First-principles data

C40 TaSi2 (P6422), (0001) surface, 10.9 Å film
functional: PBE
density of states within about 0.2 eV of the Fermi level: 0.715 states/eV per atom

GaAl2 (C2/c), (001) surface, 4.6 Å film
functional: LDA
remark: doubtful
density of states within about 0.2 eV of the Fermi level: 0.457 states/eV per atom

WMoSi4 (C2/m)
functional: PBE
density of states within about 0.2 eV of the Fermi level: 0.088 states/eV per atom

(100) Ni$_{3}$Fe surface (I4/mmm, no. 139), 5.2 Å slab
functional: PBEsol
density of states within about 0.2 eV of the Fermi level: 1.165 states/eV per atom
spin polarisation near the Fermi level: -72.11 %
largest spin moment on one atom: 2.974 μB

PbBi, (001) thin film, ~13 Å thick
functional: PBE
density of states within about 0.2 eV of the Fermi level: 0.571 states/eV per atom

(100) ordered W$_{0.4}$Mo$_{0.6}$ surface (C2/m, no. 12), 19.2 Å slab
functional: PBEsol
density of states within about 0.2 eV of the Fermi level: 0.681 states/eV per atom

W3Mo2Si10 (Fmmm), (001) surface, 11.4 Å film
functional: PBE
density of states within about 0.2 eV of the Fermi level: 0.473 states/eV per atom

MoPI (P6$_{3}$mc, no. 186), 2D sheet, 1-layer-thick film
functional: PBE+D3(BJ)
remark: doubtful
density of states within about 0.2 eV of the Fermi level: 0.530 states/eV per atom

Fe, (001) film, about 7 Å thick, with Ti for the outermost Fe
functional: RPBE
density of states within about 0.2 eV of the Fermi level: 1.193 states/eV per atom
spin polarisation near the Fermi level: 14.74 %
largest spin moment on one atom: 2.779 μB

(100) Ru$_{3}$Co$_{4}$ surface (C2/m, no. 12), 12.4 Å slab
functional: LDA
density of states within about 0.2 eV of the Fermi level: 1.611 states/eV per atom

HfCoIrSi2 (Cmme)
functional: WC
density of states within about 0.2 eV of the Fermi level: 0.473 states/eV per atom
spin polarisation near the Fermi level: 3.86 %
largest spin moment on one atom: 0.118 μB

manganese monophosphide (MnP) (Pnma, no. 62)
functional: r²SCAN
density of states within about 0.2 eV of the Fermi level: 0.443 states/eV per atom
spin polarisation near the Fermi level: -49.43 %
largest spin moment on one atom: 1.723 μB
experiment: ordered moment 1.3 μB (for Mn)